First-principles data

Q: What does DFT (r2SCAN) give for MgPt₅Al₂ [#139]?
A: The volume per atom is 14.8 Å^3/atom.

Q: What does DFT-LDA give for molybdenum(IV) selenide [#12] (+1.5% biaxial strain in the (100) plane)?
A: The strain energy is 5.153 meV per atom and the direction-averaged in-plane stress σip (positive for tension) is 2.727 GPa.

Task: estimate the r2SCAN+D3(BJ) result for C₂N₄O₄S₃ [#15].
Answer: volume per atom 14.9 Å^3/atom
In the lab, it shows a volume of 15.61 Å³/atom (293 K, diffraction).

Q: What does SevenNet-0 (machine-learned potential) give for iron hemiboride [#140]?
A: The volume per atom is 9.0 Å^3/atom.
Experimentally, it has a volume of 9.24 Å³/atom (diffraction).

Q: What does SevenNet-0 (machine-learned potential) give for MnAl₂B₂ [#127]?
A: The frequency of the lowest Γ-point optical mode (negative values denote imaginary frequencies) is 164.9 cm^-1.

Q: What does hybrid DFT (HSE06) give for Y₃Ga₂SnGe [#8]?
A: The near-Fermi-level density of states (DOS, window half-width ≈ 0.2 eV) is 0.418 states/eV per atom.

Q: What does r2SCAN+D3(BJ) give for C₇H₆N₄Se₃ [#2]?
A: The conduction-band effective mass is 1.59 m0.

Q: What does AK13 give for P₂TeO₈ [#12] (remark: doubtful)?
A: The hole effective mass mh* harmonically averaged over directions is 1.420 m0.